orthorhombic ordered Hf0.25Zr0.25Ti0.5O2 in Cmm2, bismuth on the hafnium site (BiHf), 1 in 4
functional: DFT-r2SCAN
lattice constant a: 6.702 Å
lattice constant b: 6.710 Å
lattice constant c: 6.242 Å
mean distance from the doped site to its 6 nearest neighbours: 2.190 Å
change in volume per atom: 1.380 %

monoclinic ordered Sn0.75Si0.25O2 in C2
functional: DFT-PBE
volume: 17.8 Å³/atom

ordered Ga0.5Al0.5N, slab model of the (11-20) surface, about 8 Å thick, with Sc for the outermost Ga
functional: DFT-PBEsol
electron affinity: 2.11 eV

MnAu4 in I4/m
functional: DFT-PBEsol
net magnetic moment: 0.81 μB/atom
expt.: saturation moment per atom 0.83 μB (Ni4Mo type, extrapolated to 0 K)

2H-gallium(III) antimonide(11-20) surface, 12.9 Å film
functional: HSE06@PBE
calculated band gap: 1.14 eV
expt.: GaSb (P63mc): band gap 0.84 eV (nanostructure, monochromated valence EELS onset)

tetragonal Hf5Co4Ni in P4/mmm, scandium on the hafnium site (ScHf) (site 3 of 3), 10% Sc
functional: DFT (LDA)
density of states within about 0.4 eV of the Fermi level: 0.958 states/eV per atom

D022 NbGa3(100) surface, 3.8 Å film
functional: MACE-MPA-0 (machine-learned potential)
surface energy: 1.48 J/m2

tetradymite-type Bi2SeTe2 in R-3m, free-standing 2D crystal, 1 layer
functional: r2SCAN+D3(BJ)
cleavage energy: 0.31 J/m2

hcp aluminium(11-20) surface in P6_3/mmc, 10.0 Å film
functional: DFT-PBEsol
remark: doubtful: it includes the strain energy of another functional's geometry
surface energy: 1.11 J/m2
expt.: Al (Fm-3m): mean surface energy 0.98 J/m² (crystal-vapor)

orthorhombic ordered Ga0.4Al0.6P0.4As0.6(100) surface in Imm2, 4.0 Å film
functional: TPSS
ionization energy: 5.45 eV

trigonal Te in P3121, (10-11) surface, 11.6 Å film
functional: PBE+D3(BJ)
calculated band gap: 0.00 eV
expt.: bulk Te (P3121): band gap 0.34 eV (300 K)

orthorhombic PtCuO2(110) surface in Pmna, 9.9 Å film
functional: DFT-PBEsol
work function: 5.13 eV